Computed values

We ran GFN1-xTB (tight binding) on InAl₅P₆ in R3 (in the InGa₅P₆ lattice) and found that its lowest zone-center optical phonon frequency (negative if imaginary) is 76.08 cm⁻¹.

When BaPb₂Te₃ in P3̄m1 is calculated with HSE, the ΔHf is -0.97 eV per atom.

When manganese disulfide in R3̄m is calculated with r2SCAN+rVV10, the lowest zone-center optical phonon frequency (negative if imaginary) is 262.2 cm⁻¹.

When MgZn₃Si₄As₈ in P1 is calculated with rev-vdW-DF2 (remark: doubtful: it includes the strain energy of another functional's geometry), the ΔHf is -0.17 eV per atom.

We ran HSE on Y₃PdAg₂ in P4/mmm (at a pressure of 1.5 GPa) and found that its lowest zone-center optical phonon frequency (negative if imaginary) is 58.01 cm⁻¹.

When Cs₂SI₄Br₂ in I4/mmm is calculated with PET-MAD-S 1.6 (machine-learned potential), the elastic stiffness constant C44 is 7.39 GPa, the largest normal-mode wavenumber at the simulation cell's Brillouin-zone center is 273.3 cm⁻¹, the isotropic Poisson ratio (VRH) is 0.264, the polycrystalline longitudinal sound velocity is 2.069 km s⁻¹, the vt (polycrystal) is 1.171 km s⁻¹ and the Debye temperature derived from elastic moduli is 113.7 K.

We ran r2SCAN+D3(BJ) on BiIn₂ScTe₆ in Cm and found that its volume is 32.4 Å^3/atom.

We ran GLLB-SC on ordered BaS₀.₂₅Se₀.₇₅ in P4/mmm and found that its theoretical VBM–CBM gap is 4.05 eV.

When AsTe₂ in P2₁ is calculated with rVV10, the volume is 31.4 Å^3/atom.

We ran GGA-PBEsol on Al₅InAs₆ in P3̄1m and found that its polycrystalline longitudinal sound velocity is 4.967 km s⁻¹, its vt (polycrystal) is 2.451 km s⁻¹ and its Debye temperature derived from elastic moduli is 307.6 K.

We ran r²SCAN on Ba6ZrSe6S2 in I4/mmm (remark: doubtful) and found that its hole conductivity effective mass (directional harmonic mean) is 0.751 m_0.

We ran GW (G0W0 from r2SCAN) on AlGe₂Sb in I4̄2d (in the GaGe₂Sb lattice) and found that its theoretical direct gap Eg,dir is 0.951 eV.

When rhombohedral perovskite potassium niobate (under biaxial strain of -2% in the (112̄0) plane) is calculated with r²SCAN (remark: without LO-TO splitting), the highest phonon wavenumber at q = 0 (without LO–TO splitting) is 579 cm⁻¹. As measured, unstrained KNbO3 (R3m) has a highest zone-centre phonon of 600 cm⁻¹ (A1(TO) frequency).

When PbAt₂ in P6₃mc (+1.2% strain applied along the [112̄0] axis) is calculated with rVV10, the theoretical direct gap Eg,dir is 1.311 eV.

We ran HSE on Mg2PbSiP4 in I-4 and found that its volume is 23.4 Å^3/atom.

We ran HSE on Zr2TaSn in Cmcm and found that its ΔHf is -0.30 eV per atom.

When AgRhPdZn in F4̄3m is calculated with LDA, the ΔHf is -0.08 eV per atom.

We ran MACE-MPA-0+D3(BJ) (machine-learned potential) on BaZrAs₂O₈ in P3̄ and found that its lowest zone-center optical phonon frequency (negative if imaginary) is 59.00 cm⁻¹.

When ZrTa in P4/nmm is calculated with LDA, the N(E) within ~0.2 eV of EF is 1.335 states/eV per atom and the Fermi-surface average of vF is 3.887 10⁵ m/s.

When Mn₂HfGeN₄ in Cm is calculated with AM05 (remark: not the ground state), the N(E) within ~0.2 eV of EF is 0.158 states/eV per atom, the spin polarisation near the Fermi level is 94.48 % and the highest spin magnetic moment among all atomic sites is 4.240 μB.

When Ta₂P₃ in P6̄m2 is calculated with HSE, the theoretical VBM–CBM gap is 0.00 eV.

We ran GGA-PBEsol on TiMnRhSn in F4̄3m and found that its lowest zone-center optical phonon frequency (negative if imaginary) is 211.9 cm⁻¹.

We ran r2SCAN+rVV10 on Ti₂Pd₃ in C2/m and found that its ΔHf is -0.59 eV per atom.

When RbPbSbCl₆ in P312 is calculated with GGA-PBEsol, the Debye temperature derived from elastic moduli is 111.0 K.

When NaGaGeO₄ in I4̄ is calculated with LDA, the ΔHf is -2.09 eV per atom.

When Ta₂W₃Ti₄ in P3̄m1 is calculated with GGA-PBEsol, the theoretical VBM–CBM gap is 0.00 eV.

We ran optPBE-vdW on FrCdI₃ in Pm3̄m and found that its bulk modulus is 20 GPa.

When MgBeSn₂P₂As₂ in P1 (under biaxial strain of +1% in the (001) plane) is calculated with PBEsol+D3(BJ), the theoretical direct gap Eg,dir is 0.740 eV.

When NiCu₂ in P3̄m1 (+1.5% strain applied along the [112̄0] axis) is calculated with MEAM (force field) (remark: without LO-TO splitting), the highest phonon wavenumber at q = 0 (without LO–TO splitting) is 240 cm⁻¹.

We ran r²SCAN on InSbO₃ in R3m (at a pressure of 6 GPa) and found that its change in cell volume is -6.565 %.

We ran r²SCAN on bromellite (beryllium oxide) (under uniaxial strain of +2% in the [11̄00] direction, other dimensions fixed) and found that its lowest zone-center optical phonon frequency (negative if imaginary) is 338.9 cm⁻¹, its average electronic part of the relative permittivity is 2.952 and its directionally averaged long-wavelength refractive index is 1.718. As measured, unstrained BeO (hexagonal, P63mc) has a refractive index of 1.72 (at 589 nm). As measured, unstrained BeO (wurtzite, P63mc) has an electronic permittivity of 2.95.

When BaSr5Ga6 in Cm is calculated with PET-OMAD-S (machine-learned potential), the G_VRH is 26.20 GPa, the E_Hill is 58.91 GPa, the largest normal-mode wavenumber at the simulation cell's Brillouin-zone center is 232.4 cm⁻¹, the mixing enthalpy with respect to R3̄m BaGa and R3̄m SrGa is 0.250 meV per atom, the isotropic Poisson ratio (VRH) is 0.124 and the polycrystalline longitudinal sound velocity is 3.897 km s⁻¹.